Computed values

[vdW-DF3-opt1] Ti3Ni4Ge4 (space group Immm), -1% biaxial strain in the (001) plane: volume = 13.4 Å³ per atom
[GAM] La2Ni2Au (space group Cmmm), -2.4% biaxial strain in the (001) plane: volume = 22.6 Å³ per atom
[rigid-ion Morse (force field)] anatase-type ZrO2: volume = 14.2 Å³ per atom; vs experiment: ZrO2 (P21/c): volume 11.72 Å³/atom (diffraction)
[rVV10] NiPtO4 (space group P-3m1), -1% uniaxial strain along [0001]: volume = 11.0 Å³ per atom